First-principles data

| formula | space group | case | experiment | theory | remark | result |
|---|---|---|---|---|---|---|
| As2CsKPb2 | P3m1, No. 156 | - | - | PBEsol | - | lowest optical phonon at the zone centre (negative if imaginary) 26.39 cm⁻¹ |
| As4Cd2GeSn | Aem2, No. 39 | - | - | PET-OMat-S (machine-learned potential) | - | volume 28.2 Å³/atom |
| Mo3N8Ta5 | Amm2, No. 38 | - | - | PBEsol | without LO-TO splitting | top optical phonon 658 cm-1 |
| CsSrBi | P4/nmm | - | - | PBEsol+D3(BJ) | - | hole mass (harmonic mean over directions) 0.754 m_e |
| Mn2NiPd3 | C2/m, No. 12 | -1.6% uniaxial strain along [010] | - | r²SCAN | - | longest distance from Mn to its first shell of neighbours 2.976 Å |
| S2Se4TaTi2 | Cm, No. 8 | -0.5% biaxial strain in the (001) plane | - | rVV10 | - | calculated band gap 0.00 eV |
| C2In2NbZr3 | P3m1, No. 156 | - | - | HSE06 | - | density of states within about 0.2 eV of the Fermi level 0.283 states/eV per atom |
| Zn2SiO4 | I-42d | -2% uniaxial strain along [001] | - | TPSS | - | mean electron mass 0.33 m_e |
| LaF3 | P63/mmc | +2% uniaxial strain along [0001], other dimensions held | unstrained LaF3 (P-3c1): refractive index = 1.6 (single crystal, at 550 nm, birefringent) | QSGW | - | onset of strong absorption (10 per μm) 12.98 eV; reflectance at 589 nm 4.310 %; refractive index at 589 nm 1.524; extinction coefficient at 589 nm 0.000; refractive index at 193 nm 1.574; extinction coefficient at 193 nm 0.000 |
| Bi2Ge3O9 | P6_3/m, No. 176 | +1% biaxial strain in the (0001) plane | unstrained Bi2Ge3O9 (P63/m): volume = 14.86 Å³/atom (diffraction) | r²SCAN | - | volume 15.2 Å³/atom |
| O6ScTaZr | P4_2nm, No. 102 | at 20 GPa | - | PBEsol | - | volume 11.1 Å³/atom |
| Hf2Al2C3 | C2/m | - | - | r²SCAN | - | mean distance from the Al site to its 4 nearest neighbours 2.067 Å |